{"compound": "C₁₈H₁₆S₂", "space_group": "P2₁/c, No. 14", "system": "at a pressure of 1.5 GPa", "method": "HSE06+D3(BJ)", "calculated smallest valence-to-conduction band gap at the same k-point [eV]": 3.429}
{"compound": "intermetallic Y₂MnRu₂", "space_group": "Immm, No. 71", "method": "PBEsol", "longitudinal acoustic velocity (polycrystalline average) [km s⁻¹]": 4.519, "polycrystalline shear wave velocity [km s⁻¹]": 2.089, "elastic Debye temperature θD [K]": 262.4}
{"compound": "niobium cobalt germanide NbCoGe", "space_group": "Pnma, No. 62", "method": "r2SCAN", "maximum distance from Co to its first-shell neighbors [Å]": 2.981}
{"compound": "InAl2As2Sb", "space_group": "Cm", "method": "r2SCAN", "ρ_calc [g/cm3]": 4.571, "⟨dNN⟩ [Å]": 2.520, "lattice constant a [Å]": 13.95, "lattice constant b [Å]": 4.229, "cell length c [Å]": 5.985, "interaxial angle β in the conventional cell [degrees]": 115.0}
{"compound": "L12 VCo₃", "system": "ε_biax = +1% in the (111) plane", "experiment": "unstrained VCo3 (P6/mmm): volume = 11.21 Å³/atom (diffraction)", "method": "MEAM (force field)", "volume [Å^3/atom]": 11.3}
{"compound": "lead zirconium oxide Pb₂ZrO₄", "space_group": "I4/mmm, No. 139", "method": "MS1", "volume [Å^3/atom]": 15.8}
{"compound": "gold palladium antimonide AuPd₄Sb", "space_group": "R-3m, No. 166", "method": "optB88-vdW", "calculated band gap Eg [eV]": 0.00}
{"compound": "intermetallic Mn₃Pt", "space_group": "Pm-3m, No. 221", "system": "magnetic ordering: UUD", "method": "PBEsol", "magnetization M [μB/atom]": 0.30}
{"compound": "cobalt iron silicide CoFe₂Si", "space_group": "Fm-3m, No. 225", "method": "r2SCAN", "average DOS within approximately ±0.2 eV of the Fermi level [states/eV per atom]": 0.694, "avg. Fermi velocity vF [10⁵ m/s]": 4.331, "degree of spin polarisation around EF [%]": -52.27, "largest single-site spin moment (m_max) [μB]": 2.342}
{"compound": "Ba3SSe2", "space_group": "P-3m1", "system": "-1% biaxial strain in the (11-20) plane", "method": "HSE06", "calculated band gap Eg [eV]": 2.86}
{"compound": "PtZn7", "space_group": "Fm-3m", "method": "SCAN", "remark": "doubtful: it includes the strain energy of another functional's geometry", "E_form [eV per atom]": -0.17}
{"compound": "Ti5Mo6Cu", "space_group": "Immm", "method": "PBEsol+DMFT", "maximum dynamically screened moment of a d shell in the paramagnetic state [μB]": 0.165, "largest instantaneous d-electron local moment [μB]": 1.806, "quasiparticle mass enhancement 1/Z": 1.159}